Computed values

| compound | space group | case | experiment | theory | result |
|---|---|---|---|---|---|
| Al4CaCuPtSr | C2 | ordered variant in Amm2 | - | r2SCAN meta-GGA | a-axis lattice constant 4.177 angstrom; unit cell dimension b 11.03 angstrom; unit cell dimension c 7.236 angstrom; crystallographic density Dx 4.924 g/cm3; average nearest-neighbor distance 2.638 angstrom |
| Co2Ga2Hf2IrRh | P-4m2 | - | - | r2SCAN meta-GGA | a-axis lattice constant 4.357 angstrom; unit cell dimension c 6.183 angstrom; crystallographic density Dx 12.86 g/cm3; average nearest-neighbor distance 2.669 angstrom |
| MoNb2S6Se2W | P1 | -1% (001) biaxial strain | - | r2SCAN+D3(BJ) | a-axis lattice constant 6.345 angstrom; unit cell dimension b 6.516 angstrom; unit cell dimension c 6.583 angstrom; crystallographic density Dx 5.994 g/cm3; average nearest-neighbor distance 2.434 angstrom; min. Nb–1NN distance 2.436 angstrom |
| Ruddlesden-Popper strontium orthostannate | I4/mmm | uniaxially strained by -2% along [110] | unstrained Sr2SnO4 (K2MgF4 type, I4/mmm): a = 4.037, c = 12.53 Å | HSE06 hybrid DFT | a-axis lattice constant 4.032 angstrom; unit cell dimension c 12.67 angstrom; crystallographic density Dx 5.772 g/cm3; average nearest-neighbor distance 2.143 angstrom; min. Sn–1NN distance 2.016 angstrom; longest Sn bond length in the first coordination shell 2.065 angstrom |
| ZnNi5 | Cmmm | -1.5% uniaxial strain along [100] | - | DFT (PBEsol) | a-axis lattice constant 3.450 angstrom; unit cell dimension b 10.55 angstrom; unit cell dimension c 3.516 angstrom; crystallographic density Dx 9.313 g/cm3; average nearest-neighbor distance 2.438 angstrom; min. Ni–1NN distance 2.419 angstrom |
| C13H6F3I2N | P212121 | at 6 GPa | C13H6F3I2N (P212121): a = 4.229, b = 14.112, c = 23.312 Å (120 K, diffraction, on the paper's own axes) | HSE06+D3 | a-axis lattice constant 3.681 angstrom; unit cell dimension b 13.27 angstrom; unit cell dimension c 22.10 angstrom; crystallographic density Dx 2.998 g/cm3; average nearest-neighbor distance 1.278 angstrom; min. I–1NN distance 2.044 angstrom |
| CH6F6N3As | R-3m | at 4.5 GPa | - | r2SCAN+D3(BJ) | a-axis lattice constant 8.066 angstrom; unit cell dimension c 14.67 angstrom; crystallographic density Dx 3.002 g/cm3; relative volume change -13.91 % |
| Cu2S2Se2SnZn | P1 | ordered, space group P1, 67% unlike pairs | - | r2SCAN meta-GGA | a-axis lattice constant 5.553 angstrom; unit cell dimension b 5.558 angstrom; unit cell dimension c 6.787 angstrom; crystallographic density Dx 5.172 g/cm3; average nearest-neighbor distance 2.349 angstrom |